{"compound": "Zr6CN5", "space_group": "P2/m, No. 10", "method": "PET-OMat-S (machine-learned potential)", "cell volume per atom [Å³ per atom]": 12.3}
{"compound": "Pd3Ni5", "space_group": "Pm, No. 6", "system": "biaxial ε∥ = +2.4%, (001) plane", "method": "SevenNet-0 (machine-learned potential)", "cell volume per atom [Å³ per atom]": 13.1}
{"compound": "Nb3MoS5Se3", "space_group": "Cm, No. 8", "method": "GFN1-xTB (tight binding)", "remark": "doubtful: it relaxed to a cell whose proportions differ from the given one's by over 8%", "cell volume per atom [Å³ per atom]": 17.4}
{"compound": "NaCl-type BaS", "method": "DFT (PBE)", "cell volume per atom [Å³ per atom]": 33.1, "experimental value": "volume = 32.58 Å³/atom (diffraction)"}
{"compound": "AlBNAs", "space_group": "P3m1, No. 156", "method": "rev-vdW-DF2", "cell volume per atom [Å³ per atom]": 14.0}
{"compound": "Zr2SnPtS8", "space_group": "C2/m", "system": "C2/m order with 33% unlike pairs", "method": "GFN1-xTB (tight binding)", "cell volume per atom [Å³ per atom]": 20.6}
{"compound": "BaCoAgIn2", "space_group": "I4mm", "method": "SevenNet-0 (machine-learned potential)", "cell volume per atom [Å³ per atom]": 25.5}
{"compound": "hawleyite (CdS)", "method": "DFT (PBE)", "cell volume per atom [Å³ per atom]": 26.1, "experimental value": "volume = 24.81 Å³/atom (diffraction)"}
{"compound": "MgSnO2", "space_group": "Imma, No. 74", "method": "SevenNet-0+D3(BJ) (machine-learned potential)", "cell volume per atom [Å³ per atom]": 16.5}
{"compound": "Bi2Ru2O7 pyrochlore", "method": "PET-OMat-S+D3(BJ) (machine-learned potential)", "cell volume per atom [Å³ per atom]": 12.5}
{"compound": "ordered In0.75Al0.25As", "space_group": "Cm, No. 8", "system": "biaxial ε∥ = -1.5%, (001) plane", "method": "DFT (PBEsol)", "cell volume per atom [Å³ per atom]": 26.2}
{"compound": "ordered Cd0.5Zn0.5Se", "space_group": "P3m1, No. 156", "system": "biaxial ε∥ = +1%, (0001) plane", "method": "Stillinger-Weber (force field)", "cell volume per atom [Å³ per atom]": 25.4}
{"compound": "Ru6Ir", "space_group": "P-3m1, No. 164", "system": "at p = 1.5 GPa", "method": "DFT (PBEsol)", "cell volume per atom [Å³ per atom]": 13.4}
{"compound": "kesterite-type Cu2ZnSiSe4", "method": "optB88-vdW", "cell volume per atom [Å³ per atom]": 22.1}
{"compound": "AuCuSn2", "space_group": "Imm2, No. 44", "system": "biaxial ε∥ = +1%, (010) plane", "method": "SevenNet-0 (machine-learned potential)", "cell volume per atom [Å³ per atom]": 21.8}
{"compound": "BaSrTi2O6", "space_group": "Imm2", "method": "DFT (PBEsol)", "cell volume per atom [Å³ per atom]": 12.2}
{"compound": "antiperovskite Ca3PbO", "system": "-1% axial strain in the [110] direction", "method": "DFT (PBEsol)", "cell volume per atom [Å³ per atom]": 21.9, "experimental value": "unstrained Ca3PbO (Pm-3m): volume = 22.77 Å³/atom (diffraction)"}
{"compound": "HfTiVN3", "space_group": "I4mm, No. 107", "system": "biaxial ε∥ = +1%, (001) plane", "method": "MACE-MPA-0 (machine-learned potential)", "cell volume per atom [Å³ per atom]": 10.4}
{"compound": "GeSi5N8", "space_group": "Pm", "system": "-3% uniaxial strain along [010]", "method": "GFN1-xTB (tight binding)", "cell volume per atom [Å³ per atom]": 11.4}
{"compound": "LiC", "space_group": "Immm, No. 71", "system": "biaxial ε∥ = -1.5%, (100) plane", "method": "DFT (PBE)", "cell volume per atom [Å³ per atom]": 11.5, "experimental value": "unstrained LiC (Immm): volume = 11.99 Å³/atom (diffraction)"}
{"compound": "Mg2Bi2Te5", "space_group": "P-3m1, No. 164", "method": "r2SCAN+rVV10", "cell volume per atom [Å³ per atom]": 34.6}
{"compound": "Pb2TiTaO6", "space_group": "I4/m, No. 87", "method": "MACE-MPA-0 (machine-learned potential)", "cell volume per atom [Å³ per atom]": 13.2}
{"compound": "ordered Ta0.4Nb0.6N", "space_group": "C2/m, No. 12", "system": "at p = 2 GPa", "method": "AM05", "cell volume per atom [Å³ per atom]": 10.5}
{"compound": "Ti4ZnPbC2", "space_group": "P-6m2", "method": "vdW-DF2", "cell volume per atom [Å³ per atom]": 15.9}
{"compound": "2H-AlP", "system": "+1% axial strain in the [11-20] direction", "method": "DFT (PBEsol)", "cell volume per atom [Å³ per atom]": 20.6}
{"compound": "Al3Fe", "space_group": "Pm-3m, No. 221", "system": "biaxial ε∥ = -2.4%, (110) plane", "method": "rev-vdW-DF2", "remark": "doubtful", "cell volume per atom [Å³ per atom]": 13.1}
{"compound": "MnWO4", "space_group": "Cmmm, No. 65", "system": "↑↓↑↓ spin stacking of (110) planes", "method": "DFT (PBEsol)", "cell volume per atom [Å³ per atom]": 10.6, "experimental value": "MnWO4 (P2/c): volume = 11.50 Å³/atom (diffraction)"}
{"compound": "RuNiAl2", "space_group": "P4/mmm", "system": "-1% biaxial strain in the (110) plane", "method": "PET-MAD-S 1.6 (machine-learned potential)", "cell volume per atom [Å³ per atom]": 12.4}
{"compound": "BaSrReSnO6", "space_group": "P3m1, No. 156", "method": "DFT (PBE)", "cell volume per atom [Å³ per atom]": 21.0}
{"compound": "Ge2SbGaTe5", "space_group": "P3m1, No. 156", "system": "biaxial ε∥ = -3%, (0001) plane", "method": "rev-vdW-DF2", "cell volume per atom [Å³ per atom]": 27.5}
{"compound": "MnFe5Sn2Ge2", "space_group": "Cm", "system": "+1% uniaxial strain along [100]", "method": "MACE-MPA-0 (machine-learned potential)", "cell volume per atom [Å³ per atom]": 15.2}
{"compound": "Ba2Hf2P3I3", "space_group": "P-6m2, No. 187", "method": "DFT (PBEsol)", "cell volume per atom [Å³ per atom]": 30.6}